Simulation summary

formula & space group & theory & remark & result & experiment \\
\hline
Y3PdGa5 & P-62m & r2SCAN & - & states at the Fermi level per eV per atom of its element (Y 4d) 0.48; states at the Fermi level per eV per atom of its element (Pd 4d) 0.084; states at the Fermi level per eV per atom of its element (Ga 4s) 0.013; states at the Fermi level per eV per atom of its element (Ga 4p) 0.13 & - \\
FeCoGe4 & I4/mcm & r2SCAN & - & shear modulus 60.6 GPa; Young's modulus 155 GPa; Poisson ratio 0.28; density 7.81 g/cm³; hydrostatic bulk modulus 117 GPa; universal anisotropy index 1.1 & - \\
Ba4Pd3Cu & Pmm2 & r2SCAN & - & energy of formation -0.4 eV/atom & - \\
SrPb4Se5 & Immm & r2SCAN+rVV10 shifted to the HSE06 gap & - & refractive index at 589 nm (along a) 4.50; refractive index at 589 nm (along b) 4.95; refractive index at 589 nm (along c) 4.30 & - \\
BaMnRuAs$_2$ & I$\bar{4}$m2, no. 119 & r2SCAN & - & electrons per atom (filled shells, As 4s) 1.7; band centre from the Fermi level (filled shells, As 4s) -11.63 eV; electrons per atom (filled shells, As 4p) 4.1; band centre from the Fermi level (filled shells, As 4p) -3.76 eV & - \\
Ag$_3$ScSb$_3$Se$_8$ & R$\bar{3}$m, no. 166 & r2SCAN & - & width of hyperbolic range 0.00 eV; mean interband ε2 from 800 to 2500 nm 6.2 & - \\
Cs3Na3CdCl8 & R-3m & r2SCAN+rVV10 & - & energy above hull 69 meV/atom; cohesive energy 3.21 eV/atom; density 3.12 g/cm³ & - \\
Ba2MgAg3In4 & P-4m2 & r2SCAN & - & mean Bader basin volume (Ba) 28.9 Å³; mean Bader basin volume (Mg) 9.7 Å³; mean Bader basin volume (Ag) 27.7 Å³; mean Bader basin volume (In) 31.1 Å³ & - \\
MgZrAu$_2$Ga$_2$ & P$\bar{6}$m2, no. 187 & r2SCAN & - & permittivity at 633 nm (ε1) 1.3; permittivity at 633 nm (ε2) 17 & - \\
La$_2$Zn$_5$Ge$_3$ & Ibam, no. 72 & r2SCAN & - & states at the Fermi level 0.24 per eV per atom & - \\
Zr$_4$GeC$_2$Sb & P$\bar{6}$m2, no. 187 & r2SCAN & - & field gradient Vzz (Sb) -22.7 ×10²¹ V/m²; field gradient's asymmetry (Sb) 0.00; quadrupole coupling size (Sb) 298 MHz; highest NQR line (Sb) 89.5 MHz & - \\
Hf$_3$PN & Cmcm, no. 63 & r2SCAN & - & energy of formation -1.5 eV/atom & - \\
La$_2$Ga$_2$Te & R$\bar{3}$m, no. 166 & r2SCAN+rVV10 & - & quadrupole coupling size (Ga) 7.73 MHz; highest NQR line (Ga) 3.86 MHz; field gradient Vzz (Te) 0.81 ×10²¹ V/m²; field gradient's asymmetry (Te) 0.00 & - \\
CaPd$_2$P$_2$ & P4/mmm, no. 123 & r2SCAN & - & permittivity at 633 nm (ε1) -0.10; permittivity at 633 nm (ε2) 10 & - \\
L12 Pd$_3$Au & - & r2SCAN & - & states at the Fermi level 1.03 per eV per atom & - \\
GeS & P4$_2$/mnm, no. 136 & r2SCAN shifted to the HSE06 gap & - & refractive index at long wavelengths 4.46; electronic permittivity 19.9; refractive index at 589 nm 5.50; birefringence at long wavelengths 0.756; birefringence at 589 nm 1.438; onset of direct absorption at 1 per μm 0.59 eV & GeS (Pnma): refractive index = 3.267 (at 589 nm), electronic permittivity = 14.8 (along c) \\
In$_2$Al & C2/c, no. 15 & r2SCAN & - & interband ε2 (0.5 eV) 199; interband ε2 (0.75 eV) 108; interband ε2 (1 eV) 80; interband ε2 (1.25 eV) 53; interband ε2 (1.5 eV) 36; interband ε2 (2 eV) 18 & - \\
Ta$_2$Nb$_5$ & I4/mmm, no. 139 & r2SCAN & - & nearest neighbours (Nb–Nb) 2.85 Å; nearest neighbours (Ta–Nb) 2.86 Å & - \\
SrSnS$_3$ & R$\bar{3}$, no. 148 & r2SCAN+rVV10 & - & calculated least direct gap slope with log volume -0.66 eV; hydrostatic bulk modulus 57.7 GPa & - \\
Rb$_2$KUBr$_6$ & C2/m, no. 12 & r2SCAN+U & - & energy of formation -1.9 eV/atom & - \\
K2NiF4-type Sr$_2$HfO$_4$ & - & r2SCAN shifted to the HSE06 gap & - & refractive index at 589 nm (across c) 1.91; refractive index at 589 nm (along c) 1.95 & - \\
SrY$_3$In$_4$ & P4/mmm, no. 123 & r2SCAN & - & colour CIELAB (L*) 83; colour CIELAB (a*) -2; colour CIELAB (b*) -1; colour CIELAB (C*) 3 & - \\
Ti$_2$Zn$_2$Al & Cmmm, no. 65 & r2SCAN & metallic, and in good metals electrons carry most of the heat & bulk over shear modulus 1.58; longitudinal sound speed 6.26 km/s; transverse sound speed 3.66 km/s; mean sound speed 4.06 km/s; Debye temperature 486 K; minimum lattice thermal conductivity 1.2 W/(m K) & - \\
KMnICl$_2$ & P2$_1$/m, no. 11 & r2SCAN+U+rVV10 & - & net moment 0.0 μB/atom & - \\
CaMg$_3$O$_4$ & Pmmm, no. 47 & HSE06 & - & calculated band gap 5.8 eV & - \\
K2CrH5 & P4/mmm & r2SCAN shifted to the HSE06 gap & - & onset of direct absorption at 1 per μm 4.61 eV; calculated onset above band gap 0.46 eV; onset of direct absorption at 10 per μm 5.40 eV; direct absorption at 589 nm 0.00 per μm; efficiency of an ideal solar cell 0.5 μm thick by direct absorption 0.0 % & - \\
YRhPd$_2$Ga$_4$ & R$\bar{3}$m, no. 166 & r2SCAN & - & mean Bader charge (Y) 1.69 e; mean Bader charge (Rh) -0.73 e; mean Bader charge (Pd) -0.81 e; mean Bader charge (Ga) 0.17 e & - \\
Mn$_3$GeN & I4/mcm, no. 140 & r2SCAN & - & log moment slope with log volume 0.90; hydrostatic bulk modulus 102 GPa & - \\
Y$_2$ZrP$_3$ & I4/mmm, no. 139 & r2SCAN & - & resistivity times mean free path along worst axis 21.0 ×10⁻¹⁶ Ω m² & - \\
Rb3PmTb2Se6 & C2/m & r2SCAN+rVV10 & - & energy of formation -2.0 eV/atom & - \\
NaBa$_4$Ru$_3$O$_{12}$ & P6$_3$mc, no. 186 & r2SCAN & - & electrons per atom (filled shells, Ba 5p) 5.9; band centre from the valence band top (filled shells, Ba 5p) -11.33 eV; electrons per atom (filled shells, Ru 4d) 5.6; band centre from the valence band top (filled shells, Ru 4d) -4.27 eV; electrons per atom (filled shells, O 2p) 5.0; band centre from the valence band top (filled shells, O 2p) -2.86 eV & - \\
K$_2$SrCdF$_6$ & P2$_1$/c, no. 14 & r2SCAN & - & nearest neighbours (Cd–F) 2.23 Å; nearest neighbours (Sr–F) 2.39 Å; nearest neighbours (K–F) 2.64 Å & - \\